Calculations on W4SSe7 in P3m1, no. 156 (uniaxially strained by +3.6% along [1-100], zero transverse strain) with GFN1-xTB (tight binding) yield a theoretical lowest direct band-gap energy E_dir of 1.121 eV.
Calculations on Li3Mg5 in P3m1, no. 156 (lattice fixed to that of Li3Ag5) with PBEsol yield a density of electronic states g(E) within roughly 0.2 eV on either side of the Fermi level of 0.353 states/eV per atom.
Calculations on LaYSc2O6 in P-3m1, no. 164 (-1.5% equibiaxial strain in (0001)) with PBE yield a mean atomic volume of 14 Å3/atom.
Calculations on ScGaAl2N4 in Pm, no. 6 with r²SCAN yield an εs of 10.
Calculations on NbNiGe2Si2 in F222, no. 22 with r²SCAN yield a density of electronic states g(E) within roughly 0.2 eV on either side of the Fermi level of 0.604 states/eV per atom.
With PBEsol, we obtain for defect chalcopyrite CdGa2Se4 a theoretical VBM–CBM gap of 1.4 eV. In the lab, it shows a band gap of 2.43 eV.
Calculations on In4PAs2Sb in Pmm2, no. 25 (+2.4% equibiaxial strain in (001)) with PBEsol yield a strain energy Es of 6.943 meV/atom and an average in-plane normal stress (+ tensile, − compressive) of 1.524 GPa.
With PET-OMat-S (machine-learned potential), we obtain for GaAlAsSb in P3m1, no. 156 a lowest optical phonon frequency at Γ (imaginary shown as negative) of 54.03 1/cm.
Calculations on YAlSi2O7 in C2/m with BLYP (remark: doubtful: it includes the strain energy of another functional's geometry) yield an enthalpy of formation of -3.1 eV atom⁻¹.
With r²SCAN, we obtain for a nanosheet of WSSe (uniaxial ε = +4% along the shortest lattice translation) an electron effective mass m* of 0.29 m_0.
Calculations on Ba3ZrTi2O9 in P4mm, no. 99 with r²SCAN yield a mean atomic volume of 14 Å3/atom.
Calculations on Zn2SnGeO6 in R3, no. 146 with LDA yield a theoretical VBM–CBM gap of 2.0 eV.
With LDA, we obtain for Li6O2ClBr in P4/mmm (+2% biaxial strain in the (001) plane) (remark: without LO-TO splitting) a top zone-centre optical mode of 631 1/cm.
With SevenNet-l3i5 (machine-learned potential), we obtain for Cs2CrCl4 in I4/mmm, no. 139 (+1% equibiaxial strain in (001)) a strain energy Es of 0.657 meV/atom and an average in-plane normal stress (+ tensile, − compressive) of 0.323 GPa.
With PBEsol, we obtain for M'-YTaO4 ((100) biaxial strain, ε∥ = +1%, ε⊥ = 0) (remark: doubtful) an electron effective mass m* of 1.76 m_0.
With HSE06@PBE, we obtain for HfZrSi2O8 in I-4m2, no. 119 (P = 3 GPa) a theoretical VBM–CBM gap of 7.0 eV.
Calculations on Ag4AsCl in R-3m, no. 166 with PBEsol yield a mean atomic volume of 19 Å3/atom.
With HSE06, we obtain for a sheet of ScSnSbTe4 a theoretical VBM–CBM gap of 0.7 eV.
Calculations on NiAl2 in P-3m1, no. 164 (uniaxial strain ∥ [0001]: -1.6%) with PET-MAD-S 1.6 (machine-learned potential) (remark: without LO-TO splitting) yield a top zone-centre optical mode of 390 1/cm.
With PBE, we obtain for BaCuCoAs2 in F222 a net magnetization of 0.0 μB/atom.
Calculations on Fe4GeSi3 in R3, no. 146 (+1% equibiaxial strain in (0001)) with PBEsol yield a strain energy Es of 3.141 meV/atom and an average in-plane normal stress (+ tensile, − compressive) of 4.491 GPa.
Calculations on t-ZrO2 (uniaxial strain ∥ [001]: -3%) with PBEsol yield a unit-cell parameter a of 3.600 Å, a lattice parameter c of 5.021 Å, a ρ of 6.290 g/cc, an average distance from each atom to its closest neighbor of 2.090 Å, a shortest O nearest-neighbour distance of 2.090 Å and a longest center-to-vertex distance in the O coordination polyhedron of 2.090 Å. As measured, unstrained ZrO2 (P42/nmc) has a = 3.592, c = 5.179 Å (diffraction). As measured, unstrained ZrO2 (tetragonal, P42/nmc) has a density of 6.1 g/cm³ (high-temperature form).
With PBEsol, we obtain for Mo2Pd2NiSi4 in P3m1, no. 156 a density of electronic states g(E) within roughly 0.2 eV on either side of the Fermi level of 0.490 states/eV per atom.
With LDA, we obtain for Pb3S2Se in P-3m1, no. 164 (-1.6% equibiaxial strain in (0001)) a unit-cell parameter a of 4.117 Å, a lattice parameter c of 10.43 Å, a ρ of 8.296 g/cc, an average distance from each atom to its closest neighbor of 2.931 Å, a shortest S nearest-neighbour distance of 2.918 Å and a longest center-to-vertex distance in the S coordination polyhedron of 2.919 Å.
Calculations on VMnZn6 in P4/mmm (-1.6% biaxial strain in the (001) plane) with PBEsol (remark: doubtful) yield a unit-cell parameter a of 3.712 Å, a lattice parameter c of 7.496 Å, a ρ of 8.010 g/cc, an average distance from each atom to its closest neighbor of 2.620 Å, a shortest Mn nearest-neighbour distance of 2.619 Å and a longest center-to-vertex distance in the Mn coordination polyhedron of 2.625 Å.
With PBE, we obtain for Ga2BC2 in I4/mmm, no. 139 an enthalpy of formation of 0.7 eV atom⁻¹.
With r²SCAN, we obtain for a nanosheet of CdI2 (in-plane strain: +2%, biaxial) an electron effective mass m* of 0.49 m_0.
With LDA, we obtain for SnZr2WS8 in P3m1, no. 156 an enthalpy of formation of -1.2 eV atom⁻¹.
With TPSS, we obtain for AuAgAl in R3m (on the lattice of AuAgIn) a density of electronic states g(E) within roughly 0.2 eV on either side of the Fermi level of 0.331 states/eV per atom.
Calculations on SnSi3 in P3m1, no. 156 (lattice fixed to that of GeSi3) with PET-OMat-S (machine-learned potential) (remark: without LO-TO splitting) yield a top zone-centre optical mode of 510 1/cm.
Calculations on K2SbNbO6 in P4/mmm, no. 123 with SevenNet-0 (machine-learned potential) yield an elastic stiffness coefficient c44 of 90.73 GPa, a Poisson's ratio νH in the Hill approximation of 0.224, an aggregate compressional wave velocity VP of 7.867 km s⁻¹, a speed of sound (shear waves, polycrystal) of 4.694 km s⁻¹ and a Debye temperature from elastic wave velocities of 653.3 K.
With PET-OMat-S+D3(BJ) (machine-learned potential), we obtain for InSc5GaN7 in Cm, no. 8 a G_VRH of 125.0 GPa, an E_Hill of 310.2 GPa, a Poisson's ratio νH in the Hill approximation of 0.241, an aggregate compressional wave velocity VP of 8.264 km s⁻¹, a speed of sound (shear waves, polycrystal) of 4.828 km s⁻¹ and a Debye temperature from elastic wave velocities of 712.0 K.